Simulation summary

Co6NiRuSi16 in Fm-3m / MACE-MPA-0 (machine-learned potential) / shear modulus (VRH average) 52.93 GPa / Hill-averaged Young's modulus 144.6 GPa / highest zone-center phonon frequency of the computed cell 371.6 cm^-1 / formation energy referenced to the Pm-3m phases of Co3NiSi8 and Co3RuSi8 5.419 meV/atom
fluorite-type NiSi2 / GFN1-xTB (tight binding) / shear modulus (VRH average) 8.59 GPa / Hill-averaged Young's modulus 25.04 GPa / stiffness matrix element C11 101.7 GPa / stiffness matrix element C12 96.72 GPa / stiffness matrix element C44 18.44 GPa
zinc-blende HgSe in F-43m / WC / shear modulus (VRH average) 10.90 GPa / Hill-averaged Young's modulus 30.66 GPa / stiffness matrix element C11 62.24 GPa / stiffness matrix element C44 17.14 GPa / polycrystalline transverse sound velocity 1.174 km/s / elastic Debye temperature θD 128.4 K [experiment: shear modulus = 14.8 GPa (isotropic average of measured elastic constants), C11 = 59.5 GPa (300 K, 10 MHz ultrasonic pulse-echo), C44 = 22.7 GPa (ultrasonic wave velocities), Debye temperature = 151 K (from elastic constants, 10 MHz pulse-echo elastic constants)]
TaNbN in P1 / PET-MAD-S 1.6 (machine-learned potential) / shear modulus (VRH average) 99.20 GPa / Hill-averaged Young's modulus 260.2 GPa / highest zone-center phonon frequency of the computed cell 602.7 cm^-1 / formation energy referenced to the P-31m phases of Nb2N and Ta2N -10.31 meV/atom
Sn4SiGe5 in R3m / PET-MAD-S 1.6 (machine-learned potential) / shear modulus (VRH average) 25.69 GPa / Hill-averaged Young's modulus 66.25 GPa / stiffness matrix element C11 86.61 GPa / stiffness matrix element C12 34.92 GPa / stiffness matrix element C13 31.86 GPa / stiffness matrix element C33 101.7 GPa
CoPd2Ni in Pmm2 / EAM (force field) / shear modulus (VRH average) 50.22 GPa / Hill-averaged Young's modulus 137.4 GPa / Voigt-Reuss-Hill Poisson ratio ν_VRH 0.368 / longitudinal wave speed cL in a polycrystal 4.806 km/s / polycrystalline transverse sound velocity 2.194 km/s / elastic Debye temperature θD 311.9 K
MgNi2AgGe2 in Pmn21 / PET-OMat-S (machine-learned potential) / shear modulus (VRH average) 20.38 GPa / Hill-averaged Young's modulus 57.33 GPa
Y3InP4 in Pm-3m / SevenNet-0 (machine-learned potential) / shear modulus (VRH average) 42.04 GPa / Hill-averaged Young's modulus 108.9 GPa / stiffness matrix element C11 169.8 GPa / stiffness matrix element C12 48.17 GPa / stiffness matrix element C44 32.72 GPa / highest zone-center phonon frequency of the computed cell 272.3 cm^-1
Na2HgSI in P4/mmm / r²SCAN / shear modulus (VRH average) 9.43 GPa / Hill-averaged Young's modulus 24.92 GPa
GeSi5 in C2/m / GFN1-xTB (tight binding) / shear modulus (VRH average) 44.85 GPa / Hill-averaged Young's modulus 114.2 GPa / Voigt-Reuss-Hill Poisson ratio ν_VRH 0.273 / Vickers hardness (empirical model) 6.772 GPa / longitudinal wave speed cL in a polycrystal 7.368 km/s / polycrystalline transverse sound velocity 4.119 km/s
HgZn5Te6 in Cm / Stillinger-Weber (force field) / shear modulus (VRH average) 19.64 GPa / Hill-averaged Young's modulus 52.29 GPa / Voigt-Reuss-Hill Poisson ratio ν_VRH 0.332 / longitudinal wave speed cL in a polycrystal 3.566 km/s / polycrystalline transverse sound velocity 1.790 km/s / elastic Debye temperature θD 194.1 K
Mg4CdS5 in R3m / MACE-MPA-0 (machine-learned potential) / shear modulus (VRH average) 18.28 GPa / Hill-averaged Young's modulus 49.40 GPa / stiffness matrix element C11 86.47 GPa / stiffness matrix element C12 43.42 GPa / stiffness matrix element C13 37.02 GPa / stiffness matrix element C33 91.27 GPa